Simulation summary

We ran DFT-LDA on AuBa4Zn (P4/mmm) and found that its calculated band-gap energy is 0.00 eV.
When B19 PdTi is calculated with SevenNet-l3i5 (machine-learned potential), the atomic volume is 15.8 A^3/atom. In experiments on PdTi (Pm-3m), the volume is 16.08 Å³/atom (diffraction).
When BaCa2O2SrTe2 (P3m1) (+3.6% biaxial strain in the (0001) plane) is calculated with r²SCAN, the lattice parameter a is 4.599 Å, the lattice constant c is 13.36 Å, the mass density is 4.018 g cm⁻³, the mean nearest-neighbour (NN) spacing is 2.494 Å, the shortest Te–neighbor distance in the first coordination shell is 3.011 Å and the longest Te–neighbour distance in the first coordination sphere is 3.012 Å.
We ran PET-OMat-S (machine-learned potential) on Cd4CsP3 (P4/mmm) and found that its atomic volume is 27.1 A^3/atom.
When TlIn3H4O4 (P1) is calculated with HSE06+D3(BJ), the ΔE_f is -0.61 eV/atom.
We ran MACE-MPA-0 (machine-learned potential) on LaNiSi (I41md) (remark: without LO-TO splitting) and found that its top zone-centre optical mode is 269 1/cm.
When rock-salt InAs (Fm-3m) (-4.5% uniaxial strain along [110]) is calculated with r²SCAN, the frequency of the lowest Γ-point optical mode (negative values denote imaginary frequencies) is 105.4 1/cm.
We ran GGA-PBEsol on BeCdS4Zn2 (P-42m) and found that its bulk modulus B is 78 GPa.
We ran r2SCAN+D3(BJ)-ATM on Be2CdSe4Zn (P3m1) (remark: without LO-TO splitting) and found that its top zone-centre optical mode is 549 1/cm.
When BaCa3CdTe5 (Cm) is calculated with PET-OMAD-S+D3(BJ) (machine-learned potential) (remark: without LO-TO splitting), the top zone-centre optical mode is 211 1/cm.
We ran r²SCAN on MgS2Te4Zn5 (Cm) (remark: doubtful) and found that its harmonic mean of the directional hole effective masses is 0.299 m_0.
When Ag2CdPbTe4 (I-42m) is calculated with HSEsol, the atomic volume is 33.4 A^3/atom.
We ran r2SCAN+rVV10 on SSeW (R3m) and found that its atomic volume is 19.3 A^3/atom.
We ran HSE06+D3(BJ) on GaBr2I (P-1) (at 2 GPa) and found that its calculated minimum vertical band gap is 3.653 eV.
When AgInSn (I4mm) is calculated with HSE, the frequency of the lowest Γ-point optical mode (negative values denote imaginary frequencies) is 39.32 1/cm.
We ran GGA-PBEsol on HfO4Zn2 (Pbam) and found that its static dielectric constant ε_0 is 26.4.